Simulation summary

We ran PBEsol on SrCa4CdSe6 in No. 12 (ε_biax = -3.6% in the (010) plane) and found that its strain energy per atom is 22.37 meV per atom and its direction-averaged in-plane stress σ_ip (positive for tension) is -4.080 GPa.
When Zr3C2As in No. 194 (with the lattice vectors of Ti3C2As) is calculated with HSE06, the calculated band-gap energy is 0.00 eV.
When In5P3Sb2 in No. 119 is calculated with r2SCAN, the density is 5.163 g cm⁻³, the average nearest-neighbour interatomic distance is 2.635 angstrom, the a-axis lattice constant is 4.360 angstrom, the c-axis lattice parameter is 30.80 angstrom and the average distance from the In site to its 4 nearest neighbors is 2.672 angstrom.
When CdPbGeO4 in No. 26 is calculated with mBEEF (remark: doubtful: the cell isn't fully relaxed), the ΔE_f is -1.04 eV per atom.
We ran HSE06+BSE on MgZn3O4 in No. 215 (at 4 GPa) and found that its refractive index at λ = 589 nm from the Bethe–Salpeter equation is 2.110.
We ran r2SCAN on InAl3BiAs3 in No. 6 and found that its average distance from the Bi site to its 4 nearest neighbors is 2.701 angstrom.
We ran PBEsol on CsPbAlCl6 in No. 149 and found that its isotropic shear modulus μ (Hill approximation) is 4.34 GPa, its modulus of elasticity (Hill average) is 11.88 GPa, its C11 is 27.71 GPa, its C12 is 20.60 GPa and its C13 is 9.92 GPa.
We ran LDA on TaSnSe2 in No. 187 and found that its V/N is 22.3 A^3/atom.
When Ti2Ir2BiSb in No. 115 (with the lattice vectors of Hf2Ir2BiSb) is calculated with optB88-vdW, the calculated band-gap energy is 0.58 eV.
When SnHfO3 in R3m is calculated with PBEsol, the relative permittivity ε_r (electronic contribution, averaged over directions) is 5.823, the n_avg (long-wavelength limit, mean over directions) is 2.413 and the refractive index difference n_e − n_o is -0.086.
In experiments on Mn3GaN (Pm-3m), the volume is 11.85 Å³/atom (diffraction). We ran PBEsol on Mn3GaN in No. 221 (remark: doubtful: the cells may be in different spin or electronic states, so their differences needn't come from the stated change) and found that its V/N is 10.3 A^3/atom.
We ran HSE06 on NbSnS2Se2 in No. 164 and found that its calculated band-gap energy is 0.00 eV.
We ran r2SCAN on LiYPtPb in F-43m and found that its m_e* is 0.10 m0.
When VSb2 in No. 140 is calculated with HSEsol, the calculated band-gap energy is 0.00 eV.
We ran r2SCAN on In3Ge in No. 139 and found that its average Fermi velocity is 11.09 10⁵ m/s, its Drude plasma energy ħω_p averaged over directions is 9.715 eV, its bare in-plane plasma frequency ω_p,ab is 9.325 eV, its intraband plasma energy for polarisation parallel to the c axis is 10.45 eV, its direction-averaged ρλ is 7.172 10⁻¹⁶ Ω m² and its ρ_0λ within the basal plane is 7.563 10⁻¹⁶ Ω m².
We ran PBEsol on Ga2Al4P3N3 in No. 156 (remark: without LO-TO splitting) and found that its ω_max(Γ) is 703 cm-1.
Experimentally, unstrained ZrB2 (P6/mmm) has a volume of 10.18 Å³/atom (diffraction). When AlB2-type ZrB2 in No. 191 (-2.4% [1-100] uniaxial strain) is calculated with SevenNet-l3i5 (machine-learned potential), the V/N is 10.2 A^3/atom.
When CdSnGe2P4 in No. 82 is calculated with TPSS, the DOS within ~0.2 eV of E_F is 0.311 states/eV per atom.
We ran r2SCAN on Cu2ZnPbS2Se2 in Fmm2 (on the lattice of Cu2ZnGeS2Se2) and found that its average nearest-neighbour interatomic distance is 2.293 angstrom and its average distance from the Pb site to its 4 nearest neighbors is 2.580 angstrom.
When InGa4As5 in No. 160 is calculated with PBEsol, the V/N is 23.7 A^3/atom.
We ran r2SCAN on BaMgAsF in No. 129 and found that its ΔE_f is -2.32 eV per atom.
We ran HSE06 on V2MoO8 in Cmm2 (+2% biaxial strain in the (001) plane, other dimensions held) and found that its calculated direct band gap is 2.546 eV.
When CaAl2O4 in No. 11 (ε_biax = +1.6% in the (001) plane) is calculated with r2SCAN, the calculated direct band gap is 5.881 eV.
When Pb2CaS3 in P-3m1 is calculated with PBEsol, the calculated band-gap energy is 0.97 eV.
We ran r2SCAN on CrPdFe2Ni2 in Imm2 (remark: not the ground state; doubtful: two programs disagree under PBEsol) and found that its density is 8.382 g cm⁻³, its average nearest-neighbour interatomic distance is 2.467 angstrom, its a-axis lattice constant is 4.828 angstrom, its cell length b is 4.853 angstrom and its mean Fe–neighbor distance (6 nearest neighbors) is 2.384 angstrom.
When HfZrGeP in No. 160 is calculated with PBEsol, the room-temperature resistivity is 57.4 micro-ohm cm.
We ran r2SCAN on Ca3Ag2Al in No. 123 and found that its V/N is 25.3 A^3/atom.
We ran optB88-vdW on Y2ScAl6 in P6/mmm and found that its V/N is 20.3 A^3/atom.
We ran rVV10 on WSSe in No. 8 and found that its V/N is 20.0 A^3/atom.
We ran r2SCAN on Ba2Au3Ga in No. 25 and found that its bulk modulus is 49 GPa.
We ran HSE06 on Be4GeSn in No. 166 and found that its calculated band-gap energy is 0.00 eV.
When AlZn3 in No. 221 (with the lattice vectors of AlPd3) is calculated with PBEsol, the calculated band-gap energy is 0.00 eV.